Calculated properties

At the PET-OMAD-S (machine-learned potential) level, hcp Rb shows an atomic volume of 86.5 Å³/atom. Measurements on Rb (Im-3m) find a volume of 88.14 Å³/atom (77 K, diffraction). According to PET-OMat-S (machine-learned potential), Li2Ag (P6/mmm, No. 191) has a shear modulus (VRH average) of 13.38 GPa, a Young's modulus (Voigt–Reuss–Hill average) of 35.43 GPa, a C11 of 49.29 GPa, a C12 of 23.87 GPa, a C13 of 18.09 GPa and a C33 of 88.63 GPa. At the EAM (force field) level, PtCu6 (R-3m, No. 166) shows a shear modulus (VRH average) of 41.89 GPa, a Young's modulus (Voigt–Reuss–Hill average) of 114.1 GPa, a C11 of 210.4 GPa, a C12 of 110.6 GPa, a C13 of 90.05 GPa and a C33 of 238.9 GPa. At the PBEsol level, Pb2TiNbO6 (P4/mmm, No. 123) shows a density of states N(E) averaged over approximately EF ± 0.2 eV of 0.242 states/eV per atom, a degree of spin polarisation around EF of 1.62 % and a largest atomic spin magnetic moment of 0.070 Bohr magnetons.